First-principles data

AlGa2ZnLaP4O [P3m1, #156] / DFT-PBEsol / computed band gap Eg 1.1 eV
SrTeO3 [Pnnm, #58] / r²SCANh / computed band gap Eg 4.4 eV
In3AuPt2Ti3Li2 [I-4m2, #119] / HSEsol / computed band gap Eg 1.1 eV
Sn2Ta2O7 [P21] / DFT-HSE06 / computed band gap Eg 2.8 eV
SnTe [Pnma] / HSE06 with spin-orbit coupling / computed band gap Eg 0.4 eV; vs experiment: SnTe (phase not stated): band gap = 0.3 eV (8e+20 carriers per cm³, 4.2 K, p-type, tunnelling)
PbGa2O5 [Cmcm] / DFT-HSE06 / computed band gap Eg 2.4 eV
YbTe [Fm-3m, #225] / DFT-HSE06 / computed band gap Eg 0.9 eV; vs experiment: band gap = 1.7 eV (lower end of a quoted experimental range)
rock-salt BiLa / r²SCAN+rVV10 / computed band gap Eg 0.0 eV; vs experiment: band gap = 0 eV (NaCl type, a metal, no gap)